ZrLa3Sb5 (space group P63/mcm, no. 193), Va(Sb)^{0} defect (8-fold site), 36-atom cell by r2SCAN meta-GGA → average displacement of first-nearest-neighbor atoms away from the defect site 0.098 Å, max. displacement of host atoms 0.141 Å
Mg2CdZn2S5 (space group I-4m2), (100) surface, 5.9 Å film by GGA-PBEsol → calculated electronic band gap 2.27 eV
HfBa2Se4 (space group P21/m, no. 11), Zr(Hf) defect, 1 in 4 by HSE06 hybrid DFT → calculated maximum bandgap in the neighbourhood of the Fermi energy 2.926 eV, calculated HOMO-LUMO gap 2.926 eV
Yb5Si3 (space group P63/mcm), (10-11) surface, 7.1 Å film by r2SCAN meta-GGA (remark: doubtful: the cells may differ in a second way, such as a distortion that only some of them made, so their differences needn't come from the stated change) → vacuum work function 3.25 eV
Cu2HgSnTe4 (space group I-42m), Cr substituting for Sn, 1 in 4 by r2SCAN+rVV10 (remark: doubtful: it includes the strain energy of another functional's geometry) → energy of substitution 0.47 eV
(10-10)-oriented Fe2Mg surface (space group P63/mmc, no. 194), 4.1 Å film by r2SCAN meta-GGA → specific surface energy 1.44 J/m²
(110)-oriented GaCu2Mn surface (space group Fm-3m, no. 225), 8.3 Å film by SevenNet-l3i5 (machine-learned potential) → specific surface energy 1.06 J/m²
AlWO4 (space group C2/m, no. 12) by PET-OMat-S (machine-learned potential) (remark: doubtful) → cell volume per atom 10.6 Å³/atom; vs lab value: volume = 9.78 Å³/atom (diffraction)
rhombohedral KNbO3 (space group R3m), Zn substituting for Nb, 1 in 7 by MACE-MPA-0+D3(BJ) (machine-learned potential) → energy of substitution 9.13 eV
(010)-oriented Sc6Sb5Se surface (space group C2/m, no. 12), 12.2 Å film by SOGGA → vacuum work function 4.13 eV
(101)-oriented La2Ca4As3O2 surface (space group I4/mmm, no. 139), 4.4 Å film by DFT-LDA → electronic density of states near the Fermi level (within about 0.2 eV) 0.722 states/eV per atom
Bi2MgO6 (space group P42/mnm, no. 136), F(O) defect (site 1 of 2), 1 in 24 by r2SCAN meta-GGA → lattice parameter along the a axis 4.852 Å, c-axis length 9.862 Å, average bond length at the dopant site (3 nearest neighbors) 2.245 Å, ΔV/V (per-atom volumes) 1.401 %
Nb4NiInC2 (space group P-6m2), neutral O interstitial, 32-atom cell by r2SCAN meta-GGA → electronic density of states near the Fermi level (within about 0.4 eV) 0.484 states/eV per atom
thallium hexafluorogermanate (space group P-3m1, no. 164) by HSE06 hybrid DFT → calculated electronic band gap 5.96 eV
Hf5NbFe4 (space group P4/mmm) by r2SCAN-L → calculated electronic band gap 0.00 eV
(100)-oriented InRh2Hf2 surface (space group P4/mbm, no. 127), 7.5 Å film by HSE06 hybrid DFT → calculated electronic band gap 0.00 eV
Hf4FeGa (space group P4/mcc) by MACE-MPA-0 (machine-learned potential) → lowest ω_opt(Γ) (< 0 if imaginary) 61.12 cm-1
HgF2 (space group Fm-3m), (110) surface, 3.9 Å film by GGA-PBEsol → electron affinity 6.12 eV
Cr23C6 (space group Fm-3m, no. 225), Lu(Cr) defect (3-fold site), 1 in 23 by SevenNet-l3i5 (machine-learned potential) → energy of substitution 1.88 eV
(10-10)-oriented Sc2GeS surface (space group R-3m, no. 166), 6.4 Å film by HISS+SOC (remark: doubtful: it includes the strain energy of another functional's geometry) → specific surface energy 1.64 J/m²
K2SiAs2 (space group Ibam, no. 72) by PBEsol+D3(BJ) → cell volume per atom 27.3 Å³/atom
SnBa4GeO8 (space group Pm, no. 6) by HSE06 hybrid DFT → cell volume per atom 18.7 Å³/atom
InAgLaSr, (110)-oriented film, about 8 Å thick by HSE06 hybrid DFT → electronic density of states near the Fermi level (within about 0.2 eV) 0.626 states/eV per atom
(100)-oriented Ti6CN2O3 surface (space group C2/m, no. 12), 19.1 Å film by r2SCAN meta-GGA → electronic density of states near the Fermi level (within about 0.2 eV) 0.462 states/eV per atom
BiCuMg14 (space group P-6m2, no. 187), Li(Mg) defect (next to 12 Mg), 1 in 28 by vdW-DF3-opt1 → electronic density of states near the Fermi level (within about 0.4 eV) 0.418 states/eV per atom
CoPd2Se4 (space group C2/m) by GGA-PBEsol → cell volume per atom 17.4 Å³/atom
MoTiSe3Te (space group P3m1, no. 156), S(Se) defect (site 2 of 3), 1 in 12 by r2SCAN+rVV10 → electronic density of states near the Fermi level (within about 0.4 eV) 0.335 states/eV per atom
hexagonal GaInO3, Ru(Ga) defect, 1 in 6 by mBEEF → total spin moment per cell 3.064 Bohr magnetons, max. atomic spin moment m_s 2.296 Bohr magnetons
Ga6PAs5 (space group P-4m2, no. 115), Va(Ga)^{0} defect (site 1 of 3), 24-atom cell by HSE06 hybrid DFT → calculated maximum bandgap in the neighbourhood of the Fermi energy 1.186 eV, calculated HOMO-LUMO gap 0.000 eV
NbSe2IBr (space group P-1, no. 2), atomically thin sheet, 4 layers by r2SCAN+D3(BJ) → electron affinity 4.14 eV
(10-11)-oriented Zn2Ir3 surface (space group R-3m, no. 166), 4.7 Å film by optB88-vdW → vacuum work function 5.13 eV
Cu3Al (space group Immm) by r2SCAN meta-GGA → electronic density of states near the Fermi level (within about 0.4 eV) 0.258 states/eV per atom